Computed values

When TaSiC2 (P3m1) ((10-10) biaxial strain, ε = +1%) is calculated with DFT-PBE, the lattice constant c is 22.37 Å, the density is 7.681 g/cm³, the mean distance to the nearest neighbour is 1.979 Å, the shortest distance from C to its first shell of neighbours is 1.937 Å, the longest distance from C to its first shell of neighbours is 2.201 Å and the strain normal to the (10-10) plane is -0.590 %.

When Sn2Ta2TiSe10 (P3m1) is calculated with rev-vdW-DF2 (remark: doubtful), the lattice constant c is 30.73 Å.

When CeRu2Si2 (I4/mmm) (-3% [100] uniaxial strain) is calculated with DFT-PBEsol, the lattice constant c is 9.661 Å, the density is 8.059 g/cm³, the mean distance to the nearest neighbour is 2.502 Å, the shortest distance from Si to its first shell of neighbours is 2.352 Å, the longest distance from Si to its first shell of neighbours is 2.515 Å and the mean transverse strain is 1.089 %. In the lab, unstrained CeRu2Si2 (body-centred tetragonal ThCr2Si2 type, I4/mmm) shows a = 4.197, c = 9.797 Å (diffraction).

We ran PBE+D3(BJ) on AgO4I (I-42m) ((001) biaxial strain, ε = +1.6%) (remark: doubtful) and found that its lattice constant c is 7.067 Å, its mean distance to the nearest neighbour is 1.946 Å, its shortest distance from O to its first shell of neighbours is 1.843 Å and its longest distance from O to its first shell of neighbours is 1.843 Å.

When HfTaC2 (R-3m) is calculated with DFT-PBEsol (remark: doubtful), the lattice constant c is 15.69 Å.

We ran DFT-PBEsol on BaCuPbO4 (I4mm) ((100) biaxial strain, ε = +0.75%) and found that its lattice constant c is 12.66 Å, its density is 8.095 g/cm³, its mean distance to the nearest neighbour is 2.107 Å, its shortest distance from Ba to its first shell of neighbours is 2.560 Å and its longest distance from Ba to its first shell of neighbours is 2.807 Å.

When SnO2 (C2221) is calculated with DFT (r2SCAN) (remark: doubtful), the lattice constant c is 9.732 Å.

We ran DFT-PBEsol on ordered Ge0.6Si0.4 (R3m) ((100) biaxial strain, ε = +1.5%) and found that its lattice constant c is 49.05 Å, its density is 4.090 g/cm³, its mean distance to the nearest neighbour is 2.420 Å, its shortest distance from Si to its first shell of neighbours is 2.396 Å, its longest distance from Si to its first shell of neighbours is 2.442 Å and its strain normal to the (100) plane is -0.646 %.

When YSc2Al2N5 (R3m) ((10-10) biaxial strain, ε = -0.75%) is calculated with DFT-PBE, the lattice constant c is 38.09 Å, the density is 4.645 g/cm³, the mean distance to the nearest neighbour is 2.183 Å, the shortest distance from Sc to its first shell of neighbours is 2.225 Å, the longest distance from Sc to its first shell of neighbours is 2.247 Å and the strain normal to the (10-10) plane is 0.489 %.

We ran DFT-PBE on CoCuAl2 (P4/mmm) (-1.5% [100] uniaxial strain) and found that its lattice constant c is 6.035 Å, its density is 5.881 g/cm³, its mean distance to the nearest neighbour is 2.501 Å, its shortest distance from Al to its first shell of neighbours is 2.471 Å, its longest distance from Al to its first shell of neighbours is 3.222 Å and its mean transverse strain is 0.575 %.

We ran DFT (r2SCAN) on Zr3Al3C5 (P63/mmc) (-4.5% biaxial strain in the (10-10) plane) and found that its lattice constant c is 26.38 Å, its density is 5.499 g/cm³, its mean distance to the nearest neighbour is 2.086 Å, its shortest distance from Al to its first shell of neighbours is 1.907 Å, its longest distance from Al to its first shell of neighbours is 2.052 Å and its strain normal to the (10-10) plane is 2.375 %. In experiments on unstrained Zr3Al3C5 (P63/mmc), a = 3.347, c = 27.642 Å (powder, X-ray diffraction) and the density is 5.02 g/cm³ (ceramic).

We ran DFT-PBEsol on Ba2FeNbO6 (barium iron niobate) (P4/mmm) (+2% [100] uniaxial strain) (remark: not the ground state) and found that its lattice constant c is 8.134 Å, its density is 6.568 g/cm³, its mean distance to the nearest neighbour is 2.133 Å, its shortest distance from Nb to its first shell of neighbours is 1.955 Å, its longest distance from Nb to its first shell of neighbours is 2.033 Å and its mean transverse strain is -0.601 %.

When YSi2TaO8 (I-4m2) (+2% [100] uniaxial strain) is calculated with DFT-PBE, the lattice constant c is 5.957 Å, the density is 5.488 g/cm³, the mean distance to the nearest neighbour is 1.734 Å, the shortest distance from Ta to its first shell of neighbours is 2.111 Å, the longest distance from Ta to its first shell of neighbours is 2.180 Å and the mean transverse strain is -0.294 %.

We ran DFT-PBEsol on ordered Ga0.75Al0.25N (P3m1) ((10-10) biaxial strain, ε = +1%) and found that its lattice constant c is 10.39 Å, its density is 5.366 g/cm³, its mean distance to the nearest neighbour is 1.931 Å, its shortest distance from Al to its first shell of neighbours is 1.909 Å, its longest distance from Al to its first shell of neighbours is 1.924 Å and its strain normal to the (10-10) plane is -0.626 %.

We ran DFT-PBEsol on HfZrGe2O8 (I-4) ((100) biaxial strain, ε = +1.5%) and found that its lattice constant c is 10.67 Å, its density is 7.135 g/cm³, its mean distance to the nearest neighbour is 1.843 Å, its shortest distance from O to its first shell of neighbours is 1.784 Å, its longest distance from O to its first shell of neighbours is 1.789 Å and its strain normal to the (100) plane is -1.166 %.

We ran DFT-PBEsol on TiCo (P-6m2) (remark: doubtful) and found that its lattice constant c is 3.790 Å.

When La2CoAlO6 (P4/mmm) ((100) biaxial strain, ε = +1%) is calculated with DFT-PBE, the lattice constant c is 3.861 Å, the density is 6.766 g/cm³, the mean distance to the nearest neighbour is 2.066 Å, the shortest distance from Al to its first shell of neighbours is 1.903 Å, the longest distance from Al to its first shell of neighbours is 1.931 Å and the strain normal to the (100) plane is -0.629 %.

When Ba2HfPbO6 (P4/mmm) (+1.5% uniaxial strain along [100]) is calculated with DFT-PBE, the lattice constant c is 8.499 Å, the density is 8.002 g/cm³, the mean distance to the nearest neighbour is 2.290 Å, the shortest distance from Hf to its first shell of neighbours is 2.063 Å, the longest distance from Hf to its first shell of neighbours is 2.168 Å and the mean transverse strain is -0.318 %.

We ran DFT (LDA) on Mn2Co4SiSb (R-3m) (remark: doubtful) and found that its lattice constant c is 19.86 Å.

When Fe (I4/mmm) (+0.8% uniaxial strain along [100]) is calculated with DFT-PBE, the lattice constant c is 3.668 Å, the density is 8.580 g/cm³, the mean distance to the nearest neighbour is 2.418 Å, the shortest distance from Fe to its first shell of neighbours is 2.418 Å, the longest distance from Fe to its first shell of neighbours is 2.512 Å and the mean transverse strain is -0.129 %. In experiments on unstrained Fe (α, bcc, Im-3m), the density is 7.87 g/cm³ (298 K).

When TaTiC2 (R-3m) (-1.2% [1-100] uniaxial strain) is calculated with DFT-PBE, the lattice constant c is 15.29 Å, the density is 9.847 g/cm³, the mean distance to the nearest neighbour is 2.185 Å, the shortest distance from Ti to its first shell of neighbours is 2.179 Å, the longest distance from Ti to its first shell of neighbours is 2.194 Å and the mean transverse strain is 0.263 %.

We ran DFT-PBEsol on Mo3TlTe3 (P63/m) (-0.75% [11-20] uniaxial strain) and found that its lattice constant c is 4.563 Å, its density is 8.373 g/cm³, its mean distance to the nearest neighbour is 2.827 Å, its shortest distance from Mo to its first shell of neighbours is 2.638 Å, its longest distance from Mo to its first shell of neighbours is 2.847 Å and its mean transverse strain is 0.197 %. Experimentally, unstrained Mo3TlTe3 (P63/m) has a = 9.44, c = 4.59 Å.

When D022 NbPd3 ((100) biaxial strain, ε = +0.8%) is calculated with DFT (r2SCAN), the lattice constant c is 8.093 Å, the density is 11.12 g/cm³, the mean distance to the nearest neighbour is 2.758 Å, the shortest distance from Nb to its first shell of neighbours is 2.758 Å, the longest distance from Nb to its first shell of neighbours is 2.827 Å and the strain normal to the (100) plane is -1.008 %. Experiment gives unstrained NbPd3 (I4/mmm) a = 3.87, c = 7.96 Å (diffraction).

We ran DFT-PBEsol on MnCo4Ni3 (P-4m2) (-1.5% biaxial strain in the (100) plane) and found that its lattice constant c is 6.801 Å, its density is 9.262 g/cm³, its mean distance to the nearest neighbour is 2.398 Å, its shortest distance from Mn to its first shell of neighbours is 2.441 Å, its longest distance from Mn to its first shell of neighbours is 2.516 Å and its strain normal to the (100) plane is 1.656 %.